First-principles data

triclinic Si$_{2}$I$_{3}$Br$_{2}$ (P-1) by r2SCAN+D4 → formation energy -0.4 eV per atom
hexagonal barium fluoride (P6$_{3}$mc) by GGA-PBE → V/N 20 Å^3/atom [lab value: BaF2 (Fm-3m): volume 19.86 Å³/atom (diffraction)]
trigonal Ag$_{2}$Pd$_{6}$B (P-3m1) by r²SCAN → G-modulus 45 GPa, modulus of elasticity in tension 123 GPa
orthorhombic DyLiO$_{2}$ (Pnma) by HSE → formation energy -3.0 eV per atom
Na3POS3 (Cmc21) by HSE → calculated direct gap E$_{g}$^dir 4.08 eV
orthorhombic Ga$_{2}$Au$_{5}$Nb (Pbam) by r²SCAN → V/N 18 Å^3/atom
ZrFe5P2 (R-3m) by r²SCAN → formation energy -0.5 eV per atom
AgBe3BSe5 (P1) by HSEsol → calculated direct gap E$_{g}$^dir 3.47 eV, crystal density 5.13 g/cm3
LiBC2O6 (C2) by HSE → magnetization M 0.0 Bohr magnetons per atom
orthorhombic TlNa$_{3}$O$_{2}$ (Pnma) by r²SCAN → V/N 17 Å^3/atom [lab value: volume 17.18 Å³/atom (diffraction)]
Hf3Zr5N (P3m1) by r²SCAN → formation energy -0.5 eV per atom
rhombohedral Lu$_{2}$Li$_{3}$As$_{3}$ (R-3m) by r2SCAN+rVV10 → G-modulus 58.2 GPa, modulus of elasticity in tension 136 GPa
trigonal ScLiTe$_{2}$ (P-3m1) by r²SCAN → calculated VBM–CBM gap 0.9 eV
serrabrancaite (MnPO$_{4}$·H$_{2}$O) by r²SCAN → calculated VBM–CBM gap 1.8 eV
LaFeI5Br (P1) by r2SCAN+U+rVV10 → V/N 40 Å^3/atom
monoclinic LuOSH (C2/m) by r2SCAN+rVV10 → V/N 15 Å^3/atom
orthorhombic Nb$_{3}$RbO$_{2}$N$_{4}$ (Immm) by r2SCAN+rVV10 → bulk modulus 80 GPa
cubic LuLiRb$_{2}$F$_{6}$ (Fm-3m) by r²SCAN → crystal density 5.11 g/cm3, cohesion energy 4.86 eV per atom
orthorhombic NaOH·2H$_{2}$O (Pmn2$_{1}$) by r2SCAN+rVV10 → magnetization M 0.0 Bohr magnetons per atom
rhombohedral LuTlSe$_{2}$ (R-3m) by HSE06+D3 → V/N 27 Å^3/atom
PbSnO2 (Pc) by DD-r2SCANH with spin-orbit coupling → calculated VBM–CBM gap 2.5 eV
Ca2NiGe (Cmcm) by r²SCAN → crystal density 4.09 g/cm3, E$_{hull}$ (compound itself excluded from the hull) 94 meV per atom, cohesion energy 3.63 eV per atom, DOS(E$_{F}$) 0.29 per eV per atom
hexagonal La2O3 (P-3m1) by derived from the RPA on the volume (on PBEsol's orbitals) → density calculated in the random-phase approximation 6.59 g/cm3 [lab value: density 6.51 g/cm³ (approximate)]
monoclinic NaB$_{2}$F$_{7}$ (C2/c) by GGA-PBE → V/N 15 Å^3/atom